Computed values

Ba3BeN2Se (P4/mmm)
functional: DFT-HSE06
calculated direct gap Eg,dir: 0.828 eV

AlP (P42/mnm), on the lattice of AlAs
functional: DFT-HSE06
calculated direct gap Eg,dir: 2.635 eV
lab value: unstrained AlP (zincblende, F-43m): smallest direct gap 3.63 eV (4 K, optical)

Cs3Rb2CuSb2 (cesium rubidium copper antimonide) (R-3m), +1.5% shear strain between [0001] and [11-20]
functional: HISS
calculated direct gap Eg,dir: 2.101 eV

InAl3BiAs3 (indium aluminum bismuth arsenide) (Pm)
functional: HSEsol
calculated direct gap Eg,dir: 0.728 eV

Sr2HfS4 (strontium hafnium sulfide) (Pbam)
functional: DFT (LDA)
calculated direct gap Eg,dir: 1.304 eV

Cu2GeSe3 (Cmc21)
functional: DFT-PBEsol
remark: doubtful: the gap is so narrow that the bands may be crossed or inverted
calculated direct gap Eg,dir: 0.054 eV
lab value: Cu2GeSe3 (Imm2): band gap 0.78 eV

tetragonal Ge3Ru2, +3% biaxial strain in the (001) plane, other dimensions held
functional: DFT-HSE06
calculated direct gap Eg,dir: 0.667 eV
strain energy per atom: 36.67 meV per atom
average in-plane stress (σxx + σyy)/2 (tensile > 0): 12.15 GPa
lab value: unstrained Ge3Ru2 (high-temperature, P-4c2): band gap 0.34 eV (thermal gap)

B2NP (P-4m2), -2% uniaxial strain along [001]
functional: DFT-HSE06
calculated direct gap Eg,dir: 1.383 eV

In5P4Sb (Imm2), -2.4% biaxial strain in the (100) plane
functional: DFT-HSE06
calculated direct gap Eg,dir: 0.988 eV

sodium bismuth sulfide (R-3m), on the lattice of NaBiSe2
functional: DD-r²SCANH+SOC
calculated direct gap Eg,dir: 1.976 eV
lab value: NaBiS2 (alloy, Fm-3m): band gap 1.4 eV (nanostructure, optical absorption)

Rb2NaP (rubidium sodium phosphide) (P6_3/mmc), -0.75% biaxial strain in the (0001) plane
functional: DD-RSH-CAM
calculated direct gap Eg,dir: 1.165 eV

AlGaPSb (Pmm2), +3% biaxial strain in the (010) plane
functional: SCAN0
remark: doubtful
calculated direct gap Eg,dir: 1.363 eV

GeSc2Se4 (Fd-3m)
functional: DFT-HSE06
calculated direct gap Eg,dir: 1.361 eV

HgSeTe3Zn3 (R3m), at 3 GPa
functional: evGW0@r²SCAN
calculated direct gap Eg,dir: 0.905 eV

NiAs-type magnesium selenide (P6_3/mmc)
functional: r²SCAN0
calculated direct gap Eg,dir: 4.596 eV
lab value: MgSe (zincblende, F-43m): band gap 4.0 eV

SSeSi (Ima2), +2% biaxial strain in the (010) plane
functional: rVV10
remark: doubtful: it relaxed to a cell whose proportions differ from the given one's by over 8%
calculated direct gap Eg,dir: 2.098 eV